First-principles data

Task: estimate the r2SCAN linear response, Monte Carlo result for CoFe₃O₇Rb (P3, #143).
Answer: T_N (linear response) 1167 K

Q: What does r2SCAN linear response, Monte Carlo give for BrCo₂Na₅S₄ (I4mm, #107)?
A: The T_N (linear response) is 142 K.

Task: estimate the r2SCAN linear response, Monte Carlo result for hexagonal NiSe (P63/mmc).
Answer: T_N (linear response) 616 K

Q: What does r2SCAN linear response, Monte Carlo give for CoF₆K₂Pd (P4/mmm, #123)?
A: The T_N (linear response) is 557 K.

Q: What does r2SCAN linear response, Monte Carlo give for LiO₃Ru (R3c, #161)?
A: The T_N (linear response) is 407 K.

Task: estimate the PBE linear response, Monte Carlo result for F₆K₂NiPt (P4/m, #83) (transition: Néel).
Answer: T_N (linear response) 560 K

Task: estimate the r2SCAN linear response, Monte Carlo result for Cl₄CsTi (P4/mmm, #123).
Answer: T_N (linear response) 62 K

Task: estimate the PBE+U linear response, Monte Carlo result for F₆NiPdTl₂ (P4/mmm, #123) (transition: Néel).
Answer: T_N (linear response) 452 K

Task: estimate the r2SCAN linear response, Monte Carlo result for CsFeO₂ (I-42d, #122) (transition: Néel).
Answer: T_N (linear response) 1054 K

Task: estimate the r2SCAN linear response, Monte Carlo result for BaFe₂Se₄ (I4/m, #87).
Answer: T_N (linear response) 403 K

Q: What does r2SCAN linear response, Monte Carlo give for Cl₂Fe₂O₅Sr₃ (I4/mmm, #139)?
A: The T_N (linear response) is 577 K.
When it is measured, the Néel temperature is 590 K (by neutron diffraction, on a powder).

Q: What does r2SCAN linear response, Monte Carlo give for quadruple perovskite Cu₃DyFe₄O₁₂?
A: The T_N (linear response) is 609 K.

Task: estimate the r2SCAN linear response, Monte Carlo result for AlCrF₆Tl₂ (I4/mmm, #139) (transition: Néel).
Answer: T_N (linear response) 44 K

Q: What does r2SCAN linear response, Monte Carlo give for C₂CuK₂O₈Sr₂ (Cmce, #64)?
A: The T_N (linear response) is 167 K.

Task: estimate the r2SCAN linear response, Monte Carlo result for CrO₆PaTc (P312, #149) (transition: Néel).
Answer: T_N (linear response) 126 K

Q: What does r2SCAN linear response, Monte Carlo give for F₈ReSn (P4/mmm, #123) (transition: Néel)?
A: The T_N (linear response) is 229 K.